Simulation summary

Measurements on unstrained GdN (Fm-3m) find a volume of 15.62 Å³/atom (diffraction).
Q: What does PET-OMat-S (machine-learned potential) give for GdN (Fm-3m) (+1% biaxial strain in the (110) plane)?
A: The volume is 16 Å³/atom.

Measurements on unstrained La2O3 (Ia-3) find a volume of 18.62 Å³/atom (diffraction).
Q: What does revPBE give for hexagonal La2O3 (-1.5% biaxial strain in the (0001) plane)?
A: The volume is 17 Å³/atom.

Q: What does rev-vdW-DF2 give for monoclinic Ge4STe3 (No. 6)?
A: The volume is 26 Å³/atom.

Q: What does PET-MAD-S 1.6 (machine-learned potential) give for trigonal NaCaLaI6 (No. 149)?
A: The volume is 42 Å³/atom.

Task: estimate the BLYP result for tetragonal HfZrO4 (No. 115).
Answer: volume 12 Å³/atom

In experiments on TaRu (Pm-3m), the volume is 16.19 Å³/atom (diffraction).
Q: What does PBE give for B2 TaRu (Pm-3m)?
A: The volume is 16 Å³/atom.

In the lab, GaN (P63mc) shows a volume of 11.52 Å³/atom (diffraction).
Task: estimate the LDA result for wurtzite GaN.
Answer: volume 11 Å³/atom

Q: What does PBE give for orthorhombic Li2HgGeO4 (No. 20) (+3% uniaxial strain along [010])?
A: The volume is 13 Å³/atom.

Task: estimate the PET-MAD-S 1.6 (machine-learned potential) result for monoclinic WCS (No. 12) (at 10 GPa).
Answer: volume 11 Å³/atom

Q: What does r2SCAN give for cubic Ti3CrN4 (No. 221)?
A: The volume is 9 Å³/atom.

Q: What does PBE give for Hf3ZrO8 (I-42m) (+1% biaxial strain in the (001) plane)?
A: The volume is 11 Å³/atom.

Q: What does r2SCAN give for tetragonal Pb3Sn2ZnSe6 (No. 99)?
A: The volume is 28 Å³/atom.